Q: What does r2SCAN meta-GGA give for Hf3SSe2Te3 in P3m1?
A: The density of states within about 0.4 eV of the Fermi level is 0.199 states/eV per atom.

Q: What does optB88-vdW give for TaTi in Cmmm (remark: doubtful: it includes the strain energy of another functional's geometry)?
A: The formation energy is 0.06 eV per atom.

Task: estimate the PET-OMat-S (machine-learned potential) result for an ordered Sc0.5In0.5N(11-20) slab in R-3m (9.9 Å film).
Answer: surface energy 1.86 J/m²

In experiments on SnNb3 (Pm-3n), the volume is 18.42 Å³/atom (diffraction).
Q: What does MACE-MPA-0 (machine-learned potential) give for A15 SnNb3 in Pm-3n?
A: The volume is 19.0 Å³ per atom.

Q: What does PBE+D3(BJ) give for an atomically thin sheet of ReMoS4 in Cm (2 layers)?
A: The density of states within about 0.2 eV of the Fermi level is 0.463 states/eV per atom.

Q: What does revPBE give for an AlIn2Sc3N6(100) slab in C2/m (14.3 Å film)?
A: The electron affinity is 3.10 eV.

Q: What does DFT (PBE) give for a FeB-type TiSi(100) slab (9.8 Å film)?
A: The work function is 2.99 eV.

Q: What does MEAM (force field) give for Cu2Co in Fm-3m?
A: The volume is 14.0 Å³ per atom.